- tetragonal scheelite BiVO4 in I41/a, (001) surface, 8.7 Å film: HSE03 electron affinity (EA) 5.0 eV
- cubic Ag2O in Pn-3m, (111) surface, 10.9 Å film: LAK electron affinity (EA) 4.5 eV
- Al2AsSb in R3m, (11-20) surface, 6.3 Å film: PBEsol+D3(BJ) electron affinity (EA) 5.0 eV
- hexagonal GaN(10-10) surface, d_slab = 11.0 Å: LDA electron affinity (EA) 4.4 eV [measured: electron affinity = 4.06 eV ((10-10) face, scanning tunnelling spectroscopy in vacuum)]
- cubic BN(110) surface, d_slab = 3.8 Å: LDA electron affinity (EA) 6.1 eV [measured: BN (cubic, F-43m): electron affinity = -0.3 eV]
- ScIn2AlN4(010) surface in Cm, d_slab = 5.1 Å: r²SCAN electron affinity (EA) 3.7 eV
- stishovite (SiO2) in P4_2/mnm, (110)-oriented surface, d_slab = 12.0 Å: PBE+D3(BJ) electron affinity (EA) 4.1 eV [measured: SiO2 (phase not stated): electron affinity = 0.9 eV]
- ordered MgSe0.25Te0.75(010) surface in Cm, d_slab = 6.8 Å: LDA electron affinity (EA) 3.4 eV
- Li2ZrMoO6 in R-3, (11-20) surface, 5.1 Å film: LDA electron affinity (EA) 3.8 eV
- ZrSnN2Cl2, freestanding sheet: HSE06 electron affinity (EA) 5.3 eV
- In2Al2PAs3(010) surface in Cm, d_slab = 10.3 Å: PBE0@PBE electron affinity (EA) 3.8 eV
- ordered Ga0.6Al0.4As(100) surface in Imm2, d_slab = 4.1 Å: HSE06@PBE electron affinity (EA) 3.4 eV
- WSeTe, freestanding sheet: PBE0@PBE (remark: doubtful) electron affinity (EA) 3.2 eV
- Na2MnCl4 in Pbam, (010) surface, 6.0 Å film: PBE electron affinity (EA) 3.4 eV
- CdBiO2Cl, freestanding sheet: RPBE+D3 electron affinity (EA) 3.2 eV
- NaHS, (100)-oriented film, slab thickness of about 11 Å, indexed in the ordered cell, Na atoms nearest the surface replaced with Li: LDA electron affinity (EA) 3.1 eV
- CuPt-ordered InAlP2 in R3m, (11-20) surface, 8.0 Å film: PBE electron affinity (EA) 4.2 eV
- ordered Cd0.5Zn0.5S(11-20) surface in P3m1, d_slab = 5.9 Å: HSE06@PBE electron affinity (EA) 3.5 eV
- Si-III(110) surface, H-terminated 11.8 Å slab: RPBE electron affinity (EA) 4.1 eV
- BiSbSTe2 in R3m, freestanding sheet, 2-layer slab: LDA (remark: doubtful) electron affinity (EA) 4.4 eV
- beta-Si3N4 in P63/m, (0001) surface, 4.4 Å film: HSE06@PBE electron affinity (EA) 4.1 eV [measured: Si3N4 (amorphous): electron affinity = 2.1 eV]
- alpha-GeTe in R3m, (11-20) surface, 6.3 Å film: PBE electron affinity (EA) 4.3 eV [measured: GeTe (R3m): electron affinity = 4.2 eV (2e+20 carriers per cm³, from Al-Al2O3-GeTe junction, tunnelling)]
- H-LaBO3(010) surface in P2_1/m, d_slab = 7.7 Å: PBE+D4 electron affinity (EA) 2.6 eV
- ordered Ca0.5Sr0.5O2(100) surface in I422, d_slab = 4.9 Å: PBE0@PBE electron affinity (EA) 0.7 eV
- ordered Hf0.5Zr0.5O2(010) surface in P2_1/m, d_slab = 7.1 Å: r2SCAN+rVV10 electron affinity (EA) 2.1 eV
- YAlO3 in R-3c, (11-20) surface, 7.9 Å film: PBEsol electron affinity (EA) 2.5 eV
- ordered Ga0.5Al0.5N(100) surface in Pmn2_1, d_slab = 7.9 Å: HSE06@PBE electron affinity (EA) 3.1 eV
- ordered Mg0.5Cd0.5Te(11-20) surface in P3m1, d_slab = 9.2 Å: LDA electron affinity (EA) 3.9 eV
- In2AlAsSb2(010) surface in Imm2, d_slab = 19.8 Å: LDA electron affinity (EA) 4.4 eV
- As2Se2S, freestanding sheet: HSEsol electron affinity (EA) 3.5 eV
- AlTaO4(100) surface in C2/m, d_slab = 17.4 Å: LDA electron affinity (EA) 4.3 eV
- GaAlBAs3(11-20) surface in P3m1, d_slab = 7.7 Å: PBE electron affinity (EA) 4.3 eV